Computed values

At the HSE06@PBE level, HfZrO4 [Pc] (+1.6% uniaxial strain along [010]) shows a computed band gap E_g of 6.05 eV.
According to PBE, matlockite (PbFCl) [#129] (ε_[001] = -1.5%, uniaxial) has a computed minimum vertical band gap of 3.454 eV. Measurements on unstrained PbFCl (P4/nmm) find a band gap of 5.2 eV (single crystal, reflection spectroscopy).
At the HSE06@PBE level, BeIBr [Ima2] (-3.6% biaxial strain in the (001) plane) shows a computed minimum vertical band gap of 5.316 eV.
According to PBE, NaLiNb₂Se₆ [#155] (at 6 GPa) has a unit-cell edge length a of 6.805 angstrom, a unit-cell edge length c of 16.21 angstrom, a crystallographic density D_x of 5.286 g/cm³, an average nearest-neighbor distance of 2.505 angstrom, a minimum first-shell distance around Se of 2.468 angstrom and a distance from selenium to the furthest atom in its first coordination sphere of 2.703 angstrom.
At the HSE06@PBE level, a sheet of Al4TeSe2S (remark: doubtful) shows a valence band maximum below the vacuum level of 5.91 eV.
According to Stillinger-Weber (force field), Zn₃STe₂ [#8] (-1.5% (010) biaxial strain) has an atomic volume of 25.1 Å³ per atom.
At the MACE-MPA-0 (machine-learned potential) level, tetragonal SrSnO₃ (at 7.5 GPa) shows a relative enthalpy ΔH vs. the Pm3̄m polymorph of -43.12 meV/atom.
According to PET-OMat-S (machine-learned potential), CSi₇ [#38] has a bulk modulus K of 96 GPa.
According to LDA, InAl₂GaS₆ [#146] has an E_f of -0.93 eV per atom.
At the PBEsol level, RuNiCu₄Al₆ [#10] shows a density of states within about 0.4 eV of the Fermi energy of 0.318 states/eV per atom.
At the PBE level, half-Heusler NiMnSb (ε_[001] = -1.2%, uniaxial) shows a density of states within about 0.2 eV of the Fermi energy of 0.252 states/eV per atom, a mean Fermi velocity ⟨v_F⟩ of 7.916 10⁵ m/s, a spin polarization near the Fermi level of 94.83 %, a largest local spin magnetic moment μ_spin of 3.682 μB, an energy relative to the unstrained structure of 0.892 meV/atom and a uniaxial stress σ (positive in tension) of -1.388 GPa. In the lab, unstrained NiMnSb (F-43m) shows an ordered moment of 3.85 μB (for Mn, XMCD sum rules).
At the HSE03 level, ScInN2 [R-3m] (+0.8% biaxial strain in the (0001) plane) shows a computed minimum vertical band gap of 3.433 eV.